{"formula": "GaHfSe3", "sg": "P3m1", "xc": "r2SCAN+rVV10", "calculated band gap [eV]": 0.57}
{"formula": "CrWO3F", "sg": "C2", "xc": "r2SCAN+U", "calculated band gap [eV]": 1.60}
{"formula": "Sr(ClO3)2", "sg": "Fdd2", "xc": "r2SCAN+rVV10", "calculated band gap [eV]": 5.56}
{"formula": "demicheleite-(Cl) (BiSCl)", "sg": "Pnma", "xc": "DFT-HSE06", "calculated band gap [eV]": 2.52, "observed": "band gap = 1.89 eV (experimental value quoted from Springer Materials)"}
{"formula": "Rb2K4S3", "sg": "Amm2", "xc": "DFT-HSE06", "calculated band gap [eV]": 3.08}
{"formula": "BF3", "sg": "P2_12_12_1", "xc": "DFT-HSE06", "calculated band gap [eV]": 10.91}
{"formula": "RbAuS3", "sg": "C2/c", "xc": "DFT-HSE06", "calculated band gap [eV]": 1.21}
{"formula": "NbSe2I2", "sg": "P-1", "xc": "DFT-HSE06", "calculated band gap [eV]": 1.78}